First-principles data

Sc₂SbSe (R3m); DFT-r2SCAN; mass per unit volume 5.170 g/cc; average nearest-neighbor distance 2.848 Å; cell parameter a 3.928 Å; c lattice constant 20.95 Å; ⟨dNN⟩ (Se site, 6-fold coordination) 2.858 Å
LaSF (R-3m); B1WC (remark: doubtful: it includes the strain energy of another functional's geometry); energy per atom referenced to the P4/nmm structure 120.5 meV atom⁻¹
BaAuIn₃ (I4mm), (110) plane strained biaxially by +1%; PET-MAD-S 1.6 (machine-learned potential); energy relative to the unstrained structure 1.384 meV atom⁻¹; mean in-plane normal stress in the tension-positive convention 0.799 GPa
NaBaLaBr₆ (P3); DFT-HSE06; lowest ω_opt(Γ) (< 0 if imaginary) 54.18 cm^-1
MgGa₂GeN₄ (I4̄2m); DD-PBE0; calculated VBM–CBM gap 3.55 eV
Ag₅Pb (R32); AM05; V/N 18.2 Å³/atom
Ti3Ta2NbMo3Al3 (Cmm2); PET-OMAD-S (machine-learned potential); bulk elastic modulus 157 GPa
CoTeI (Pmmn), uniaxial [100] strain of +0.8%; DFT (LDA); near-Fermi-level density of states (DOS, window half-width ≈ 0.2 eV) 0.498 states/eV per atom; energy relative to the unstrained structure 0.610 meV atom⁻¹; uniaxial normal stress (compression negative) 0.982 GPa
Pt₉Al₂Ga (P3̄m1); AM05; V/N 14.5 Å³/atom
KMg2BO3Cl2 (R32); DFT-HSE06; mass per unit volume 1.855 g/cc; average nearest-neighbor distance 1.923 Å; cell parameter a 4.939 Å; c lattice constant 27.64 Å; average distance from Mg to its 3 nearest neighbors 1.949 Å
Ca₄ZnCdAs₄ (Cm); PET-OMat-S (machine-learned potential); E_form -0.95 eV per atom
ZrTa (P4/nmm); r2SCAN+D3(BJ)-ATM; V/N 20.3 Å³/atom
zinc metatitanate (Cmc2₁), uniaxial [010] strain of +1.5%; rigid-ion Morse (force field) (remark: doubtful: it relaxed to a cell whose proportions differ from the given one's by over 8%); energy relative to the unstrained structure 1.698 meV atom⁻¹; uniaxial normal stress (compression negative) 3.515 GPa
cobalt phosphoselenide (Pmn2₁); HISS; V/N 14.6 Å³/atom
rock-salt indium monoarsenide (Fm3̄m); PET-OMat-S (machine-learned potential) (remark: without LO-TO splitting); highest phonon wavenumber at q = 0 (without LO–TO splitting) 94 cm^-1 [measured: InAs (F-43m): highest zone-centre phonon 214.8 cm⁻¹]
Ag₂C (Fm3̄m); DFT (LDA); calculated VBM–CBM gap 0.00 eV